ScCu<sub>2</sub> in I4/mmm, No. 139
functional: PBEsol
volume per atom: 14.6 Å³/atom

CuSbS2 in R3m
functional: r2SCAN
electronic density of states near the Fermi level (within about 0.2 eV): 0.547 states/eV per atom
average electron speed at the Fermi level: 4.631 10⁵ m/s

RbWAs<sub>2</sub>F in P4/mmm, No. 123
functional: r2SCAN
volume per atom: 21.6 Å³/atom

ruthenium(IV) oxide (RuO<sub>2</sub>) in P4<sub>2</sub>/mnm, No. 136
functional: GFN1-xTB (tight binding)
volume per atom: 10.6 Å³/atom
measured: volume 10.46 Å³/atom (diffraction)

RbCuTiN<sub>2</sub> in P-4m2, No. 115, -3% strain applied along the [100] axis
functional: r2SCAN
unit-cell parameter c: 6.529 Å
mass density: 4.529 g/cm3
average nearest-neighbor distance: 2.180 Å
shortest Rb–X distance (X in the first shell): 2.905 Å
maximum distance from Rb to its first-shell neighbors: 3.630 Å
mean transverse strain ε<sub>trans</sub>: 0.804 %

ScGaP<sub>2</sub>O<sub>8</sub> in P-4, No. 81, under biaxial strain of +1% in the (001) plane
functional: r2SCAN
m<sub>e</sub>*: 0.67 m_0

fluorite cadmium fluoride in Fm-3m, No. 225, under biaxial strain of -1.2% in the (001) plane
functional: MACE-MPA-0 (machine-learned potential)
elastic strain energy: 2.027 meV atom⁻¹
⟨σ<sub>∥</sub>⟩ (tension positive): -1.965 GPa

Mg2HfTiO6 in Fm-3m
functional: SevenNet-0 (machine-learned potential)
volume per atom: 12.4 Å³/atom